DFT results

When Rh2Al3 [P-3m1] (on the lattice of Pt2Al3) is calculated with MACE-MPA-0 (machine-learned potential) (remark: without LO-TO splitting), the highest phonon wavenumber at q = 0 (without LO–TO splitting) is 306 cm-1.
We ran PBEsol on CsBrF2 [Pnnm] (+1.5% biaxial strain in the (010) plane) (remark: without LO-TO splitting) and found that its highest phonon wavenumber at q = 0 (without LO–TO splitting) is 450 cm-1.
When rock-salt ZnO (ε_[111] = -1%, uniaxial) is calculated with PBEsol+D4 (remark: without LO-TO splitting), the highest phonon wavenumber at q = 0 (without LO–TO splitting) is 248 cm-1. Experiment gives unstrained ZnO (P63mc) a highest zone-centre phonon of 551.7 cm⁻¹ (single crystal, 10 K, inelastic neutron scattering).
We ran HSEsol on Co1 Re2 Zn1 [P4mm] (remark: without LO-TO splitting) and found that its highest phonon wavenumber at q = 0 (without LO–TO splitting) is 244 cm-1.
When 1T-SnSe2 (+2.25% [11-20]/[0001] shear strain) is calculated with HSE06+D3 (remark: without LO-TO splitting), the highest phonon wavenumber at q = 0 (without LO–TO splitting) is 259 cm-1.
When CaBiS3 [C2/m] (on the lattice of CaBiSe3) is calculated with PBEsol (remark: without LO-TO splitting), the highest phonon wavenumber at q = 0 (without LO–TO splitting) is 402 cm-1.
When Al1 Cu1 In4 Se8 [P-42m] is calculated with r2SCAN (remark: without LO-TO splitting), the highest phonon wavenumber at q = 0 (without LO–TO splitting) is 362 cm-1.
We ran PBEsol on BaAgGe3 [I4mm] (remark: without LO-TO splitting) and found that its highest phonon wavenumber at q = 0 (without LO–TO splitting) is 202 cm-1.
We ran vdW-DF-cx on Cd1 Hg1 Se4 Zn2 [P-42m] (remark: without LO-TO splitting) and found that its highest phonon wavenumber at q = 0 (without LO–TO splitting) is 207 cm-1.
We ran rVV10 on trigonal Se [P3121] (-1.5% biaxial strain in the (10-10) plane) (remark: without LO-TO splitting) and found that its highest phonon wavenumber at q = 0 (without LO–TO splitting) is 198 cm-1. Experiment gives unstrained Se (trigonal, P3121) a highest zone-centre phonon of 237 cm⁻¹ (A1 mode, Raman scattering).
We ran Stillinger-Weber (force field) on Hg3 Te4 Zn1 [R3m] (remark: without LO-TO splitting) and found that its highest phonon wavenumber at q = 0 (without LO–TO splitting) is 262 cm-1.
When Cu1 O2 S1 Si1 [Pmc2_1] (at p = 4 GPa) is calculated with r²SCAN+D3(BJ) (remark: without LO-TO splitting), the highest phonon wavenumber at q = 0 (without LO–TO splitting) is 979 cm-1.